Computed values

OFR2 predicts that CsTe (Pbam) has an average volume per atom of 43 A^3/atom.
HSE06+D3(BJ) predicts that monoclinic AlLa₂SbTe₆ (Cm) has an average volume per atom of 33 A^3/atom.
MACE-MPA-0 (machine-learned potential) predicts that zinc-blende HgSe (F4̄3m) (under uniaxial strain of -1.5% in the [111] direction) has an average volume per atom of 31 A^3/atom. In the lab, unstrained HgSe (F-43m) shows a volume of 27.98 Å³/atom (diffraction).
MACE-MPA-0 (machine-learned potential) gives tetragonal CdNaPO₄ (I4̄) an average volume per atom of 16 A^3/atom. When CdNaPO4 (Pna21) is measured, the volume is 12.71 Å³/atom (diffraction).
DFT-LDA gives trigonal CdMgSSe (P3m1) (under 3 GPa) an average volume per atom of 23 A^3/atom.
optPBE-vdW gives tetragonal ZnPd₂Ti (I4/mmm) an average volume per atom of 15 A^3/atom.
DFT (PBEsol) predicts that monoclinic Sn₃InAg₄Sb₄ (Pm) has an average volume per atom of 23 A^3/atom.
r2SCAN+SOC gives Ta3Pd2 (I4/mmm) (-2% biaxial strain in the (001) plane) an average volume per atom of 16 A^3/atom.
r2SCAN-L gives ZrAlC2 (P4/mmm) an average volume per atom of 12 A^3/atom.
DFT (PBEsol) predicts that W3VSi2C6 (P3m1) has an average volume per atom of 12 A^3/atom.
PET-OMat-S (machine-learned potential) gives hexagonal MoW₄C₅ (P6̄m2) an average volume per atom of 11 A^3/atom.
r2SCAN meta-GGA predicts that tetragonal In₅AuSc (P4/mmm) has an average volume per atom of 23 A^3/atom.
rigid-ion Morse (force field) gives Mg2SiO4 (P-3m1) (+3% biaxial strain in the (0001) plane) an average volume per atom of 11 A^3/atom. Measurements on unstrained Mg2SiO4 (Pnma) find a volume of 10.34 Å³/atom (diffraction).
PET-OMat-S (machine-learned potential) predicts that chalcopyrite CdSiP₂ ((001) plane strained biaxially by -0.5%) has an average volume per atom of 22 A^3/atom.
r2SCAN meta-GGA predicts that tetragonal rutile VO₂ (under 10 GPa) has an average volume per atom of 9 A^3/atom. In the lab, VO2 (P42/mnm) at ambient pressure shows a volume of 9.77 Å³/atom (diffraction).
r2SCAN meta-GGA predicts that rhombohedral B₄Al₃NP₆ (R3m) has an average volume per atom of 14 A^3/atom.